Computed values

Calculations on an arsenic substitutional on oxygen (5-fold site) in orthorhombic CaGeO3 perovskite (1 in 24) with r2SCAN+rVV10 yield a calculated largest energy gap near the Fermi level of 1.240 eV and a calculated energy of the lowest unoccupied state relative to the highest occupied state of 1.240 eV.

Calculations on a neutral vacant sodium site in post-perovskite NaZnF3 (space group Cmcm) (30-atom cell) with DD-RSH-CAM (remark: doubtful) yield a calculated largest energy gap near the Fermi level of 8.583 eV and a total spin magnetic moment of the cell of 1 μB.

Calculations on a neutral H interstitial in CsH4AlO2F4 (space group C2/c) (24-atom cell) with r2SCAN yield a calculated largest energy gap near the Fermi level of 4.149 eV and a calculated energy of the lowest unoccupied state relative to the highest occupied state of 4.149 eV.

Calculations on a carbon substitutional on germanium in ilmenite-type MgGeO3 (1 in 8) with mBEEF yield a calculated largest energy gap near the Fermi level of 3.828 eV and a calculated energy of the lowest unoccupied state relative to the highest occupied state of 3.828 eV. In experiments on undoped MgGeO3 (Pbca), the optical gap is 5.68 eV (polycrystal, 295 K, diffuse reflectance).

With r2SCAN+D3(BJ)-ATM, we obtain for an iridium substitutional on silicon in 2H-SiC (6.25% Ir) a calculated largest energy gap near the Fermi level of 1.032 eV and a calculated energy of the lowest unoccupied state relative to the highest occupied state of 0.125 eV. Measurements on undoped SiC (2H, P63mc) find a band gap of 3.3 eV (indirect).

With PBEsol+D3(BJ), we obtain for an arsenic substitutional on antimony in InAl3Sb4 (space group I-42m) (25% As) a calculated largest energy gap near the Fermi level of 0.750 eV and a calculated energy of the lowest unoccupied state relative to the highest occupied state of 0.750 eV.

Calculations on WMo3S2Se6 (space group P-6m2) with HSE06+D3(BJ) yield a calculated largest energy gap near the Fermi level of 0.921 eV and a calculated energy of the lowest unoccupied state relative to the highest occupied state of 0.921 eV.

Calculations on BeCd3S4 (space group P-43m) with r2SCAN+rVV10 yield a calculated largest energy gap near the Fermi level of 2.119 eV and a calculated energy of the lowest unoccupied state relative to the highest occupied state of 2.119 eV.